[DFT-LDA] NiPd2Fe (P4/mmm), +1% biaxial strain in the (001) plane: orbital moment of the most magnetic element = 0.098 Bohr magnetons
[BEEF-vdW] Mo3Ir2NiSi3 (P3m1), using the Mo3Co2NiSi3 cell parameters: calculated electronic band gap = 0.00 eV
[DFT (PBEsol)] GaAlPAs (P3m1), +1.5% equibiaxial strain in (0001) (remark: without LO-TO splitting): highest phonon wavenumber at q = 0 (without LO–TO splitting) = 404 cm^-1
[HSE06+D3(BJ)] C12H8N2Se4 (P-1): calculated lowest direct bandgap = 1.383 eV, harmonic average of the effective mass of holes over crystal directions = 1.171 m₀
[GW (G₀W₀@r2SCAN)] In6GaP7 (R3): calculated electronic band gap = 1.48 eV
[r2SCAN meta-GGA] Fe3Sn (P63/mmc), [1-100] axis strained uniaxially by +0.5%: D(E) averaged from about 0.2 eV below to about 0.2 eV above EF = 0.528 states/eV per atom, spin polarization near the Fermi level = -30.15 %, maximum local spin moment = 2.615 Bohr magnetons; vs measured: unstrained Fe3Sn (P63/mmc): ordered moment 2.27 μB (single crystal, for Fe, 2 K, SQUID saturation magnetisation per Fe)
[DFT (PBEsol)] NaF5 (I41/amd): average electron effective mass = 0.47 m₀
[SevenNet-l3i5 (machine-learned potential)] Ta5Al2C3 (R-3m) (remark: without LO-TO splitting): highest phonon wavenumber at q = 0 (without LO–TO splitting) = 626 cm^-1
[DFT (PBEsol)] Nb3Mo3SnGe (R3): elastic stiffness constant C33 = 339.2 GPa, elastic stiffness constant C44 = 120.2 GPa, Voigt-Reuss-Hill Poisson ratio ν_VRH = 0.285, longitudinal acoustic velocity (polycrystalline average) = 6.118 km/s, vt (polycrystal) = 3.357 km/s, elastic Debye temperature θD = 438.7 K
[WC] Y2S2Te (P-3m1): average electron effective mass = 0.60 m₀
[HISS] C6H6S6 (P21/c), at 3 GPa: calculated lowest direct bandgap = 3.820 eV
[HSE06 hybrid DFT] Ni2RhAl4 (R-3m): D(E) averaged from about 0.2 eV below to about 0.2 eV above EF = 0.175 states/eV per atom
[DFT (PBEsol)] MnB4 (Pnnm), +1.5% uniaxial strain along [100]: net magnetic moment μ = 0.10 μ_B/atom
[DFT (PBEsol)] FeCo2Ni (I-4m2), -0.8% equibiaxial strain in (001): εzz (z normal to the (001) plane) = 0.970 %
[HSE06 hybrid DFT] Ti3RuZn2 (I4/mmm), I4/mmm order with 56% unlike pairs: calculated electronic band gap = 0.00 eV
[DFT (PBEsol)] CrRu5Si4 (P4/mmm) (remark: not the ground state): cell volume per atom = 12.4 Å^3/atom